When VNb₃C₂N₂ [P3m1] is calculated with HSE12+SOC, the calculated energy band gap is 0.00 eV.

We ran hybrid DFT (HSE06) on Sc₂BiS [R3̄m] and found that its calculated energy band gap is 0.00 eV.

When Cr₂NiAu [P4/mmm] is calculated with HSE03, the calculated energy band gap is 0.00 eV.

We ran hybrid DFT (HSE06) on hexagonal Ta₂N [P3̄1m] ([11̄00] axis strained by +2.4%, remaining dimensions unchanged) and found that its calculated energy band gap is 0.00 eV. When unstrained Ta2N (phase not stated) is measured, the band gap is 0 eV (metallic, no gap).

We ran rev-vdW-DF2 on TiTeSe₂ [Pm] (uniaxial strain ∥ [100]: +2.4%) and found that its calculated energy band gap is 0.00 eV.

When rock-salt ZnO (uniaxial strain ∥ [111]: -1%) is calculated with hybrid DFT (HSE06), the calculated energy band gap is 2.73 eV. In experiments on unstrained ZnO (phase not stated), the band gap is 3.4 eV (bulk, experimental value).

We ran hybrid DFT (HSE06) on AgCu2MnSe4 [P1] and found that its calculated energy band gap is 0.00 eV.

We ran hybrid DFT (HSE06) on CdY₂GaO [P4/mmm] and found that its calculated energy band gap is 0.00 eV.

When cubic InP [F4̄3m] (under +2.25% shear between [001] and [110]) is calculated with hybrid DFT (HSE06), the calculated energy band gap is 1.32 eV. Experiment gives unstrained InP (F-43m) a band gap of 1.35 eV (300 K).

When SrBaZrVO₆ [F4̄3m] is calculated with DFT (PBEsol), the calculated energy band gap is 0.00 eV.

When VGaF₃ [Pm3̄m] is calculated with hybrid DFT (HSE06), the calculated energy band gap is 1.79 eV.

When CsCoBr₃ [P6₃/mmc] is calculated with hybrid DFT (HSE06), the calculated energy band gap is 2.71 eV.

We ran hybrid DFT (HSE06) on Bi₄SeS [P3̄m1] and found that its calculated energy band gap is 0.00 eV.

When ZrNi₂Si₂ [I4/mmm] (biaxially strained by -1% in the (100) plane) is calculated with DFT (PBEsol), the calculated energy band gap is 0.00 eV.

We ran hybrid DFT (HSE06) on BaCdH₄F₈ [F222] and found that its calculated energy band gap is 7.89 eV.

When Pu₃Sn [P4mm] is calculated with HSE03, the calculated energy band gap is 0.00 eV.

We ran PBEsol+DMFT on Ti2Mn4Al3 [P-3m1] and found that its calculated energy band gap is 0.00 eV.

We ran HSE12s on MgMoF₆ [P3̄1c] (biaxially strained by -0.8% in the (0001) plane) and found that its calculated energy band gap is 2.78 eV.

We ran hybrid DFT (HSE06) on Ba₂UP₂O₁₀ [C2/m] (biaxially strained by +1.5% in the (100) plane) and found that its calculated energy band gap is 4.35 eV.

We ran DFT (r2SCAN) on Fe₂S₃N [Pm] and found that its calculated energy band gap is 0.00 eV.

When Ba₂GdSbO₆ [Fm3̄m] is calculated with DD-r2SCANH, the calculated energy band gap is 6.55 eV. When it is measured, the band gap is 4.46 eV (UV-Vis reflectance).

We ran DFT (r2SCAN) on Ge₂SnTe₄ [C2/m] and found that its calculated energy band gap is 0.00 eV.

We ran M06-SX on ZnSbAs [P3m1] (biaxially strained by -4.5% in the (0001) plane) and found that its calculated energy band gap is 0.00 eV.

When WMo3S6Se2 [Imm2] (at 0.5 GPa) is calculated with rev-vdW-DF2, the calculated energy band gap is 0.81 eV.